Calculated properties

NiRuY₂Ge₄ (Amm2, orthorhombic); r2SCAN; bulk modulus K 110 GPa
strontium tin oxide (SrSnO₃) (Imma, orthorhombic), under an applied pressure of 10 GPa; PET-MAD-S 1.6 (machine-learned potential); average volume per atom 12.5 Å3/atom; vs expt.: SrSnO3 (Pnma) at ambient pressure: volume 13.07 Å³/atom (diffraction)
TaMnIr2 (Pmmm); LDA (remark: not the ground state); near-Fermi-level density of states (DOS, window half-width ≈ 0.4 eV) 0.876 states/eV per atom; maximum atom-resolved spin moment 1.925 μ_B
Ga₂Co₂Se₅ (P3̄m1, trigonal), under an applied pressure of 1.5 GPa; rVV10; lattice parameter a 3.745 Å; c lattice constant 15.42 Å; volumetric mass density 5.784 g cm⁻³; average nearest-neighbor distance 2.449 Å; shortest Co nearest-neighbour distance 2.397 Å; maximum first-shell bond length around cobalt 2.646 Å
BaRhSeO6 (P312); optPBE-vdW; spin polarisation near the Fermi level -76.16 %; maximum atom-resolved spin moment 0.528 μ_B
FeSi-type AlPt, uniaxial strain ε = +1% along [110]; MACE-MPA-0 (machine-learned potential); elastic strain energy 0.810 meV atom⁻¹; uniaxial stress (tension positive) 1.733 GPa
RhZnF₆ (R3̄, rhombohedral); AM05 (remark: doubtful: it includes the strain energy of another functional's geometry); ΔEf -1.76 eV per atom
A15 Mo3Si (Pm-3n); r2SCAN; average volume per atom 14.6 Å3/atom; vs expt.: volume 14.61 Å³/atom (diffraction)
aluminium niobate (AlNbO₄) (P2₁2₁2, orthorhombic); PBEsol; lattice parameter a 4.492 Å; length of lattice vector b 4.936 Å; c lattice constant 5.488 Å; volumetric mass density 5.019 g cm⁻³; average nearest-neighbor distance 1.917 Å; shortest Al nearest-neighbour distance 1.873 Å
cadmium(II) bromide (CdBr₂), 2D sheet, +2% in-plane uniaxial strain perpendicular to the shortest lattice vector, other dimensions fixed; r2SCAN; calculated lowest direct band-gap energy E_dir 3.885 eV
SnAl₂Co₂ (P3̄m1, trigonal); HSE06; near-Fermi-level density of states (DOS, window half-width ≈ 0.2 eV) 0.428 states/eV per atom
Au₄FeV (Cmmm, orthorhombic); r2SCAN (remark: doubtful); average volume per atom 16.4 Å3/atom